Simulation summary

Within PET-MAD-S 1.6 (machine-learned potential), simple cubic elemental tin is found to have an average volume per atom of 29 A^3/atom. When Sn (I41/amd) is measured, the volume is 27.06 Å³/atom (298 K, diffraction).